Calculated properties

Experimentally, BN (P63/mmc) has a highest zone-centre phonon of 1367 cm⁻¹ (hexagonal, AA' stacking, infrared spectroscopy). At the rev-vdW-DF2 level, h-BN (remark: without LO-TO splitting) shows a top zone-centre optical mode of 1339 cm-1.

At the DFT-PBEsol level, ScAg<sub>5</sub> (P-62m) (remark: without LO-TO splitting) shows a top zone-centre optical mode of 212 cm-1.